First-principles data

| crystal | space group | case | functional | remark | volume [Å³ per atom] | measured |
|---|---|---|---|---|---|---|
| cubic CrMn₂Ru | Fm3̄m | - | OFR2 | doubtful | 12.9 | - |
| rhombohedral NaRb₂TlCl₆ | R3̄ | - | DFT-PBEsol | - | 28.9 | - |
| tetragonal Sc₃Ru₂Ga | P4/mmm | - | DFT-PBEsol | - | 16.7 | - |
| hexagonal MoNiGa | P6̄2m | - | DFT-PBEsol | - | 13.2 | - |
| tetragonal GaAl₃P₂Sb₂ | P4̄m2 | uniaxial strain ∥ [001]: -1% | DFT-r2SCAN | - | 24.4 | - |
| CrRu2Ga | Fm-3m | - | DFT-PBEsol | - | 13.0 | - |
| rhombohedral CsOsF₆ | R3̄ | uniaxial strain ∥ [11̄00]: -3% | GAM | - | 18.6 | - |
| monoclinic Sc₂Te₃ | C2/c | P = 4 GPa | BEEF-vdW | - | 28.1 | Sc2Te3 (Fddd) at ambient pressure: volume 29.41 Å³/atom (298 K, diffraction) |
| hexagonal VSi₂ | - | - | SOGGA | - | 12.3 | volume 12.82 Å³/atom (diffraction) |
| orthorhombic ScPb | Cmcm | - | r2SCAN+SOC | - | 25.0 | - |
| monoclinic Ag₅Sn | C2 | - | DFT-PBEsol | - | 17.6 | - |
| AcZn2VN4 | I-42m | -1% uniaxial strain along [001] | r2SCAN+rVV10+SOC | - | 13.0 | - |
| tetragonal ordered GaP₀.₂As₀.₈ | I4̄ | - | PET-OMAD-S (machine-learned potential) | - | 22.1 | - |
| monoclinic Hf₄Al₂SiGe₃ | Cm | - | DFT-r2SCAN | - | 17.4 | - |
| triclinic Cu₂ZnGeTe₃Se | P1 | - | SevenNet-l3i5 (machine-learned potential) | - | 26.5 | - |
| orthorhombic SrZrO₃ | Pnma | +1% isotropic strain within the (001) plane | r2SCAN+D3(BJ)-ATM+SOC | - | 14.0 | unstrained SrZrO3 (Pnma): volume 13.79 Å³/atom (diffraction) |
| hexagonal NiCo₂SiGe | P6̄m2 | - | DFT-HSE06 | - | 11.9 | - |
| triclinic CaMg₃P₂N₆ | P1 | - | PET-OMat-S (machine-learned potential) | - | 11.8 | - |
| tetragonal Mg₂Ta₂Ti | I4/mmm | - | MACE-MPA-0 (machine-learned potential) | - | 18.9 | - |
| Ti2C | P42/mnm | - | DFT-r2SCAN | - | 13.1 | - |
| Sn2Si2Ge | R3m | - | PET-OMat-S (machine-learned potential) | - | 27.1 | - |
| orthorhombic HCoO₂ | Cmc2₁ | - | optPBE-vdW | - | 8.2 | HCoO2 (P63/mmc): volume 7.77 Å³/atom (diffraction) |
| monoclinic AgCdInSe₃ | Cm | - | DFT-PBEsol | - | 27.6 | - |
| LiCaBi | P63mc | - | DFT (LDA) | - | 30.2 | - |
| cubic ZnO | F4̄3m | - | DFT (LDA) | - | 11.4 | ZnO (P63mc): volume 11.90 Å³/atom (293 K, diffraction) |
| ZnWN2 | P63mc | - | DFT-HSE06 | - | 10.5 | - |
| orthorhombic GaAl₃P₃N | Pmm2 | - | DFT-PBEsol | - | 17.3 | - |
| orthorhombic Zr₆Ta₃Ir₂Rh | Cmmm | +1.5% isotropic strain within the (100) plane | PET-OMAD-S (machine-learned potential) | - | 18.7 | - |
| monoclinic Sr₃CaSb₄N₄ | Cm | - | DFT-PBEsol | - | 22.5 | - |
| half-Heusler ScAuPb | - | - | TM | - | 23.4 | - |
| orthorhombic InGa₃As₂Sb₂ | Amm2 | - | AM05 | - | 27.7 | - |
| hexagonal Na₃Sr₃AsSb₂ | P6̄2m | P = 6 GPa | PET-OMat-S (machine-learned potential) | - | 26.7 | - |